(100)-oriented Ga3NPSb surface (space group No. 44), slab thickness = 5.5 Å by DFT-r2SCAN -> average DOS within approximately ±0.2 eV of the Fermi level 0.156 states/eV per atom
(10-10)-oriented LaScNi2Ga2 surface (space group No. 164), slab thickness = 14.7 Å by DFT-HSE06 (remark: doubtful: it includes the strain energy of another functional's geometry) -> specific surface energy 1.42 J/m²
ErPd2Si2 (space group No. 139) by DFT-r2SCAN -> cell volume per atom 16.8 Å3/atom [observed: volume = 16.34 Å³/atom (diffraction)]
Co2HfSi2 (space group No. 139), iridium substitutional on hafnium (IrHf), 11.1% Ir doping by MVS -> average DOS within approximately ±0.4 eV of the Fermi level 0.571 states/eV per atom
RbSb (space group No. 19), tin substitutional on antimony (SnSb) (7-fold site), substitution level 1/16 by DFT-r2SCAN -> total magnetization of the cell 1 Bohr magnetons, highest spin magnetic moment among all atomic sites 0.254 Bohr magnetons
NbW2Mo5 (space group I4/mmm), neutral Nb vacancy, 32-atom cell by DFT-r2SCAN -> average outward movement of the atoms coordinating the defect site -0.037 Å, maximum change in position of a host atom 0.037 Å
Sc4TiAl3 (space group No. 123) by HSEsol -> average DOS within approximately ±0.4 eV of the Fermi level 0.377 states/eV per atom, spin polarization near EF -5.18 %, highest spin magnetic moment among all atomic sites 1.973 Bohr magnetons
BaNb2O6 (space group Pbam), (100) surface, 6.1 Å film by HSEsol -> ionisation energy 6.69 eV
AgCdGaTeSe2 (space group No. 9) by DFT-HSE06 -> mass density 5.646 g/cm^3, mean nearest-neighbour (NN) spacing 2.534 Å, cell parameter a 7.529 Å, cell length b 12.92 Å, unit-cell parameter c 7.497 Å, cell angle beta (conventional cell) 111.8 °
Ti3Se (space group Cmcm), (010) surface, 9.4 Å film by mBEEF -> work function φ 3.81 eV
LaY4Al2, (11-20)-oriented film, ≈8-Å-thick layer with the outermost Al substituted by In, indices in the ordered crystal's lattice basis by DFT-HSE06 -> calculated energy gap 0.00 eV
Nb2Mo3 (space group C2/m), (100) surface, 12.9 Å film by DFT-PBEsol -> specific surface energy 2.95 J/m²